According to DFT-PBEsol, BaAg2SnSi [I4mm] has a volume of 23.4 Å³ per atom.
Experimentally, UAu2 (P6/mmm) has a volume of 20.31 Å³/atom (diffraction). According to DFT-r2SCAN, UAu2 [P6/mmm] (remark: not the ground state; doubtful: it relaxed to a cell whose proportions differ from the given one's by over 8%) has a volume of 21.1 Å³ per atom.
At the mBEEF level, SnPb3STe3 [P3m1] shows a volume of 40.7 Å³ per atom.
At the DFT-PBEsol level, Ir2CuAl4 [R-3m] (+1% biaxial strain in the (0001) plane) shows a volume of 14.8 Å³ per atom.
Measurements on unstrained Ti3Cu4 (I4/mmm) find a volume of 13.86 Å³/atom (diffraction). According to PET-OMat-S (machine-learned potential), Ti3Cu4 [I4/mmm] (+2.4% biaxial strain in the (001) plane) has a volume of 14.4 Å³ per atom.
According to DFT-r2SCAN, Ti7W5 [Cmmm] has a volume of 16.4 Å³ per atom.
At the DFT-r2SCAN level, CoNiSi2 [Pmc2_1] shows a volume of 11.7 Å³ per atom.
According to DFT-r2SCAN, Hf2Zr6ON [P4/mmm] (P4/mmm order with 67% unlike pairs) has a volume of 18.7 Å³ per atom.
At the DFT-r2SCAN level, MoWPt4Si6 [Pm] (-1% biaxial strain in the (001) plane) shows a volume of 14.6 Å³ per atom.
At the DFT-PBEsol level, BAl3P2As2 [Cmm2] shows a volume of 19.2 Å³ per atom.
At the DFT-r2SCAN level, Cu2Ga4S6IBr [P1] (at 4.5 GPa) shows a volume of 20.5 Å³ per atom.
At the BEEF-vdW level, HfTa3Nb2Ru6 [P4mm] shows a volume of 16.3 Å³ per atom.
At the MACE-MPA-0 (machine-learned potential) level, ZrSiC2 [P3m1] (-1.5% biaxial strain in the (0001) plane) shows a volume of 13.3 Å³ per atom.
At the DFT-r2SCAN level, WNb2Ge2Si4 [C2/m] (+3% uniaxial strain along [001]) shows a volume of 15.0 Å³ per atom.
According to DFT-HSE06, Ag3AuZn [C2/c] has a volume of 17.1 Å³ per atom.
As measured, MgSiP2 (I-42d) has a volume of 20.65 Å³/atom (diffraction). At the DFT-PBEsol level, chalcopyrite MgSiP2 [I-42d] shows a volume of 20.7 Å³ per atom.
At the DFT-HSE06 level, Ba2PbS3 [P-3m1] (P-3m1 order with 17% unlike pairs) shows a volume of 30.6 Å³ per atom.
As measured, unstrained Ga (Cmcm) has a volume of 18.68 Å³/atom (257 K, diffraction). At the DFT-r2SCAN level, Ga [R-3m] (-0.75% biaxial strain in the (0001) plane) shows a volume of 21.4 Å³ per atom.
At the DFT-PBEsol level, Ti2Cu3Ru [Cmmm] shows a volume of 13.1 Å³ per atom.
As measured, CF4 (C2/c) at ambient pressure has a volume of 13.32 Å³/atom (diffraction). According to HSE06+D3, CF4 [Cmc2_1] (at 1 GPa) has a volume of 12.4 Å³ per atom.
According to MACE-MPA-0+D3(BJ) (machine-learned potential), Ca2Ti2SnO8 [C2/m] (-1.5% uniaxial strain along [001]) has a volume of 13.0 Å³ per atom.
At the r2SCAN+D3(BJ) level, WMoSSe3 [Pm] (+1.6% uniaxial strain along [010]) shows a volume of 20.1 Å³ per atom.
In experiments on unstrained InGaO3 (P63/mmc), the volume is 11.42 Å³/atom (diffraction). According to DFT-HSE06, InGaO3 [P6_1] (-2% uniaxial strain along [0001]) has a volume of 15.9 Å³ per atom.
According to PET-MAD-S 1.6 (machine-learned potential), Sn3SeTe2 [I4/mmm] (+1.5% uniaxial strain along [001]) has a volume of 31.3 Å³ per atom.